Simulation summary

SrC3I (P2_1/m, #11) by r²SCAN → energy of formation -0.61 eV/atom
IrTa3O9 (P6_3, #173) by r2SCANh → energy of formation -2.62 eV/atom
AgCd2AlS4 (I-42m, #121) by r²SCAN → energy of formation -0.86 eV/atom
TaSb2 (C2/m, #12) by r²SCAN → energy of formation -0.18 eV/atom
Be2Ni3O8 (R-3m, #166) by r2SCAN+U+rVV10 → energy of formation -1.27 eV/atom
CuIn3S4 (R3m, #160) by r²SCAN → energy of formation -0.58 eV/atom
Al2TiO5 (P-1, #2) by r²SCAN → energy of formation -3.30 eV/atom; vs experiment: Al2TiO5 (Cmcm): formation enthalpy -629.9 kcal/mol (298 K)
Re2B (P6_3/mmc, #194) by r²SCAN → energy of formation -0.23 eV/atom
AgVO3 (Fmmm, #69) by r²SCAN → energy of formation -1.76 eV/atom
CoNi3P8 (R-3, #148) by r²SCAN → energy of formation -0.41 eV/atom
Re3ON (P-3m1) by r²SCAN → energy of formation -0.50 eV/atom
SmBi9 (P2/m, #10), non-spin-polarized by r2SCAN+rVV10 → energy of formation -0.20 eV/atom
ordered Mg0.5Cd0.5Te (P-4m2, #115) by HSEsol → energy of formation -0.78 eV/atom
La3Rh9SiB5 (P-62m, #189) by r²SCAN → energy of formation -0.76 eV/atom
Li2ScAg11B4 (P-3m1, #164) by r²SCAN → energy of formation -0.17 eV/atom
Zn3As2 (I4_1/acd, #142) by r2SCAN+rVV10 → energy of formation -0.20 eV/atom; vs experiment: formation enthalpy -136.4 kJ/mol (emf of a molten-salt cell)
GeSeS (P42mc) by vdW-DF-cx → energy of formation -0.24 eV/atom
BaCaTaN3 (Cc) by r2SCANh → energy of formation -1.37 eV/atom
La12TiV13O42 (P1) by r²SCAN → energy of formation -3.26 eV/atom
CuBS2 (R3c) by r²SCAN → energy of formation -0.34 eV/atom
YMg2SbO6 (C2/m, #12) by r²SCAN → energy of formation -2.68 eV/atom
rutile PdO2 by r²SCAN → energy of formation -0.40 eV/atom
Ga5AsTe4 (R3m, #160) by HSE06+D3 → energy of formation -0.39 eV/atom
LaInN2 (R-3m, #166) by r²SCAN → energy of formation -0.71 eV/atom